{"formula": "Ta₂WCN₂", "sg": "Cm", "xc": "DFT (PBEsol)", "remark": "doubtful", "λ_e-ph": 0.066, "electron mean free path at 300 K [nm]": 45.96}
{"formula": "V2RhC", "sg": "R-3m", "xc": "DFT (r2SCAN)", "density of electronic states g(E) within roughly 0.2 eV on either side of the Fermi level [states/eV per atom]": 0.759, "avg. Fermi velocity v_F [10⁵ m/s]": 3.430, "Drude ħω_p (rms average over x, y and z) [eV]": 5.187, "free-carrier plasma energy in the ab plane [eV]": 6.046, "bare c-axis plasma frequency ω_p,c [eV]": 2.759, "⟨ρλ⟩ (orientational average) [10⁻¹⁶ Ω m²]": 7.580}
{"formula": "Pb₄SSeTe₂", "sg": "R3m", "xc": "DFT (r2SCAN)", "enthalpy of formation [eV per atom]": -0.4}
{"formula": "Mn₂CoIn", "sg": "F4̄3m", "case": "-1.5% biaxial strain in the (111) plane", "xc": "PBEsol+SOC", "remark": "not the ground state", "density of electronic states g(E) within roughly 0.2 eV on either side of the Fermi level [states/eV per atom]": 0.695, "maximum site-projected spin moment [Bohr magnetons]": 3.406, "magnitude of the largest atomic orbital magnetic moment [Bohr magnetons]": 0.063}
{"formula": "Ga₂B₂P₃Sb", "sg": "R3m", "case": "on the lattice of Al2B2P3Sb", "xc": "DFT (r2SCAN)", "calculated electronic band gap [eV]": 0.8}
{"formula": "Cd3Sn2S3Se2", "sg": "R3m", "case": "at 2 GPa", "xc": "DFT (PBEsol)", "remark": "doubtful: differences from other cells or methods may come from unequal k-meshes, smearings or other settings", "min. optical phonon freq. at Γ (imag. as negative) [cm-1]": 46.24}
{"formula": "Pt₈NiAu", "sg": "P4/m", "xc": "HISS", "density of electronic states g(E) within roughly 0.4 eV on either side of the Fermi level [states/eV per atom]": 0.445, "spin polarisation in the vicinity of the Fermi level [%]": -43.96, "maximum site-projected spin moment [Bohr magnetons]": 0.968}
{"formula": "Sr₃CaZn₂", "sg": "P4/mmm", "xc": "BEEF-vdW", "V/N [Å³ per atom]": 37}
{"formula": "Hf4N2AsTe", "sg": "P-6m2", "xc": "DFT (r2SCAN)", "ρ_ab (phonon-limited, 300 K) [μΩ·cm]": 49.38, "ρ_ph(300 K) along c [μΩ·cm]": 39.10, "λ_e-ph": 0.610, "electron mean free path at 300 K [nm]": 4.131}
{"formula": "SrCaY₂Au₄Zn₄", "sg": "C2/m", "case": "+2.4% biaxial strain in the (001) plane", "xc": "SOGGA", "V/N [Å³ per atom]": 22}
{"formula": "Ca₄NBiTe", "sg": "Cmcm", "xc": "DFT (r2SCAN)", "m_e* [mₑ]": 0.31}
{"formula": "CaSnN₂", "sg": "I4̄2d", "xc": "DFT (LDA)", "enthalpy of formation [eV per atom]": -0.7}
{"formula": "Nb₂CdCl₆", "sg": "C2/m", "xc": "rVV10", "B_0 [GPa]": 21}
{"formula": "BaAg₂Br₈", "sg": "I422", "xc": "DFT (PBEsol)", "remark": "doubtful", "c-axis length [Å]": 11.86}
{"formula": "PbBeZn₂S₄", "sg": "P3m1", "xc": "LC-ωPBE", "calculated electronic band gap [eV]": 5.6}
{"formula": "KLiCdS₂", "sg": "I4̄m2", "xc": "DFT (r2SCAN)", "enthalpy of formation [eV per atom]": -1.2}
{"formula": "Na₂ZrO₃ (sodium zirconium oxide)", "sg": "Cmmm", "xc": "DFT (LDA)", "V/N [Å³ per atom]": 12}
{"formula": "BaSrLa₂Pt₈", "sg": "Immm", "case": "on the lattice of BaSrLa2Au8", "xc": "PET-MAD-S 1.6 (machine-learned potential)", "min. optical phonon freq. at Γ (imag. as negative) [cm-1]": 29.64}
{"formula": "Ag₂CuRu", "sg": "P4mm", "xc": "MACE-MPA-0 (machine-learned potential)", "elastic stiffness coefficient c44 [GPa]": 57.14, "Poisson's ratio from the Hill-averaged bulk and shear moduli": 0.346, "polycrystalline longitudinal sound velocity [km/s]": 4.109, "speed of sound (shear waves, polycrystal) [km/s]": 1.994, "elastic-constant Debye temperature T_D [K]": 268.4}
{"formula": "SrMgTi₂O₆", "sg": "Fm3̄m", "xc": "LDA+U", "elastic-constant Debye temperature T_D [K]": 735.5}
{"formula": "Sc₂IrGa", "sg": "Fm3̄m", "xc": "PBEsol+SOC", "density of electronic states g(E) within roughly 0.2 eV on either side of the Fermi level [states/eV per atom]": 0.459}
{"formula": "BeZn₃S₄", "sg": "P3m1", "xc": "DFT (PBEsol)", "elastic-constant Debye temperature T_D [K]": 397.9}
{"formula": "Sb₄Te₄SeS", "sg": "P2/m", "xc": "r2SCAN+rVV10", "remark": "doubtful: the gap is so narrow that the bands may be inverted", "m_e* [mₑ]": 0.08}
{"formula": "Sr3SiO", "sg": "Imma", "xc": "DFT (LDA)", "V/N [Å³ per atom]": 24, "observed": "Sr3SiO (Pnma): volume 25.54 Å³/atom (diffraction)"}
{"formula": "MgNiCuZn", "sg": "F-43m", "xc": "TM", "density of electronic states g(E) within roughly 0.2 eV on either side of the Fermi level [states/eV per atom]": 0.416, "avg. Fermi velocity v_F [10⁵ m/s]": 7.821}
{"formula": "LaMnSi", "sg": "P4/nmm", "xc": "rVV10", "enthalpy of formation [eV per atom]": -0.4}
{"formula": "SnGe6Si", "sg": "I-4", "case": "+2% biaxial strain in the (001) plane", "xc": "hybrid DFT (HSE06)", "V/N [Å³ per atom]": 24}
{"formula": "MnGa₄", "sg": "Im3̄m", "case": "+1% biaxial strain in the (111) plane", "xc": "DFT (LDA)", "net magnetic moment μ [Bohr magnetons per atom]": 0.0}
{"formula": "SiGeN₂", "sg": "Pmn2₁", "xc": "DFT (LDA)", "m_e* [mₑ]": 0.43}
{"formula": "Ba2P", "sg": "Pnnm", "xc": "DFT (r2SCAN)", "B_0 [GPa]": 24}
{"formula": "K₂InBr₅", "sg": "C2", "xc": "DFT (r2SCAN)", "enthalpy of formation [eV per atom]": -1.6}
{"formula": "Cu₃Ag", "sg": "P6̄m2", "xc": "hybrid DFT (HSE06)", "remark": "without LO-TO splitting", "ω_max(Γ) [cm-1]": 218}